Simulation summary

| formula | space group | case | method | result | expt. |
|---|---|---|---|---|---|
| V2WC2Si | P63/mmc | - | SCAN+rVV10 | formation energy -0.3 eV/atom | - |
| AlGa3NSb3 | Pm | - | optB88-vdW | density of states within about 0.4 eV of the Fermi level 0.165 states/eV per atom | - |
| elpasolite FeNaCs2Cl6 | - | - | B1WC | largest spin moment on one atom 4.025 μB | ordered moment = 3.4 μB (for Fe, 1.5 K, neutron powder diffraction) |
| Na2RbH3 | Immm | - | DFT-LDA | volume 17 Å³/atom | - |
| Sr2AlNbO6 | I4/m | +2.4% uniaxial strain along [110], other dimensions held | DFT (PBEsol) | static dielectric constant 33 | unstrained Sr(Al0.5Nb0.5)O3 (alloy, cubic): static permittivity = 17.3 |
| K2Cs2OAt2 | I4/mmm | - | hybrid DFT (HSE06) | calculated smallest direct gap 2.259 eV; shear modulus (Hill average) 4.61 GPa; Young's modulus (Hill average) 12.00 GPa; elastic constant C11 21.14 GPa; elastic constant C12 10.58 GPa; elastic constant C13 3.58 GPa | - |
| AlB2PAs2 | Imm2 | +3.6% uniaxial strain along [010] | DFT (PBEsol) | lowest optical phonon at the zone centre (negative if imaginary) 141.3 cm⁻¹; mean lattice thermal conductivity at 300 K 88.77 W/(m K); mean lattice thermal conductivity at 300 K with a single isotope of each element 89.64 W/(m K) | - |
| HfAl2N2 | R-3m | - | rVV10 | density of states within about 0.2 eV of the Fermi level 0.312 states/eV per atom; shear modulus (Hill average) 112.7 GPa; Young's modulus (Hill average) 277.6 GPa; elastic constant C11 374.3 GPa; elastic constant C12 83.61 GPa; elastic constant C13 85.91 GPa | - |
| InB3N4 | P-4m2 | - | hybrid DFT (HSE06) | formation energy -0.5 eV/atom | - |
| Ti3TeO5 | P31m | - | SevenNet-0+D3(BJ) (machine-learned potential) | elastic constant C44 1.32 GPa; Poisson's ratio (Hill average) 0.327 | - |
| Ge3C | R3m | -2.25% uniaxial strain along [11-20], other dimensions held | DFT (PBEsol) | calculated band gap 0.0 eV | - |
| MgAg2SiSe4 | I-42m | - | HISS | electron effective mass 0.19 m_e | - |